Simulation summary

ordered In0.5Ga0.5Bi (001) in P-4m2, no. 115, d_slab = 4.8 Å; PBEsol; work function Φ 4.66 eV
ordered Hf0.25Ti0.75N in Cmmm, no. 65, neutral N-site vacancy (next to 1 Hf and 5 Ti), 32-atom supercell, referenced to the pure elements; LAK (remark: doubtful: it includes the strain energy of another functional's geometry); formation energy E_f 3.03 eV
SiTi (100) in Cmmm, no. 65, d_slab = 3.7 Å; vdW-DF-cx; work function Φ 3.43 eV
InCu2Sb in P-6m2, (11-20) surface, 12.6 Å film; r2SCAN+rVV10; calculated Eg 0.00 eV
Ge4Si2Ti2W in C2, no. 5; PET-OMAD-S (machine-learned potential); ΔEf -0.41 eV atom⁻¹
ordered ZnSe0.5S0.5 in P-4m2, no. 115; HSE06@PBE; calculated Eg 2.73 eV
Li3In in Fm-3m, (110) surface, 7.0 Å film; r2SCAN (remark: doubtful); DOS within ~0.2 eV of EF 0.396 states/eV per atom
PtS4Sn in C2/m, no. 12, two-dimensional (2D) nanosheet, 3 monolayers; PBE0@PBE; EA 4.61 eV
MgMnN2 (110) in I-42d, no. 122, d_slab = 6.4 Å; PBEsol (remark: doubtful); surface energy σ 1.43 J m-2
Cd12S9Se2Te in P31m, no. 157; LDA (remark: doubtful: it includes the strain energy of another functional's geometry); ΔEf -0.60 eV atom⁻¹
ordered LiCl0.5Br0.5 (11-20) in P3m1, no. 156, d_slab = 4.0 Å; HSE06; calculated Eg (direct) 6.789 eV
rhombohedral MoS2, two-dimensional (2D) nanosheet, 1L; LDA; E_vac − E_VBM 6.17 eV; vs lab value: MoS2 (2H monolayer, P63/mmc): ionisation energy = 6.02 eV (monolayer, UPS)